First-principles data

Measurements on unstrained Si2N2O (Cmc21) find a volume of 11.70 Å³/atom (diffraction). Calculations on disilicon dinitride oxide (Cmc2₁, No. 36) (uniaxial [010] strain of +3%) with PBE yield an average volume per atom of 12.4 A^3/atom. In experiments on Ag (Fm-3m), the shear modulus is 29 GPa (fcc), the Young's modulus is 75 GPa (293 K), the C11 is 124 GPa (single crystal, 300 K) and the C12 is 89.7 GPa (fcc, single crystal, 298 K). Calculations on Ag (Fm-3m) with PBE yield a DOS near EF (about ±0.2 eV) of 0.275 states/eV per atom, a Fermi-surface average of vF of 13.95 10⁵ m/s, a G_VRH of 27.49 GPa, a Young's modulus (Voigt–Reuss–Hill average) of 74.91 GPa, a single-crystal elastic constant C11 of 110.4 GPa and a single-crystal elastic constant C12 of 80.77 GPa. Calculations on Mo1 N4 Ta1 W2 (P3m1, No. 156) with PBEsol yield an average volume per atom of 11.9 A^3/atom. Calculations on TiSiO4 (P2) (-1.5% biaxial strain in the (001) plane, other dimensions held) with PBEsol (remark: doubtful) yield a directionally averaged hole effective mass (harmonic mean) of 2.335 m0. Calculations on Ga1 Lu1 O3 (P6₃/mmc, No. 194) (uniaxial [11̄00] strain of -2.4%) with rSCAN yield a calculated direct band gap of 3.588 eV. With PBEsol, we obtain for Fe5Co2Pt2Ni (P4/mmm) (-1% uniaxial strain along [110]) a DOS near EF (about ±0.2 eV) of 0.806 states/eV per atom, a spin polarisation near the Fermi level of -53.75 %, a largest atomic spin magnetic moment of 2.735 Bohr magnetons, a strain energy per atom of 0.752 meV per atom and a stress along the uniaxial loading direction (positive for tension) of -1.870 GPa. With PW91, we obtain for Ga1 H1 Pb1 Sn1 (P3m1, No. 156) a Fermi-surface average of vF of 5.660 10⁵ m/s. Calculations on Mg3 Pt2 (P6₃/mmc, No. 194) with PBEsol yield a DOS near EF (about ±0.2 eV) of 0.411 states/eV per atom. Calculations on Cu1 O4 Sn3 (P4mm, No. 99) (under an applied pressure of 1.5 GPa) with r2SCAN+rVV10 yield an average volume per atom of 15.6 A^3/atom. Calculations on Ge3 Si1 (P4̄m2, No. 115) (under biaxial strain of -2% in the (100) plane) with Tersoff (force field) yield an average volume per atom of 21.3 A^3/atom. Calculations on bismuth monotelluride (R3̄m, No. 166) (under biaxial strain of +1% in the (0001) plane) with vdW-DF-cx yield a DOS near EF (about ±0.2 eV) of 0.613 states/eV per atom, a strain energy per atom of 1.333 meV per atom and an average in-plane normal stress (+ tensile, − compressive) of 0.601 GPa. With PBE, we obtain for Cd1 Cl1 Cs1 I2 (Pmmm, No. 47) (in the unit cell of CsPbClI₂) a calculated VBM–CBM gap of 1.46 eV.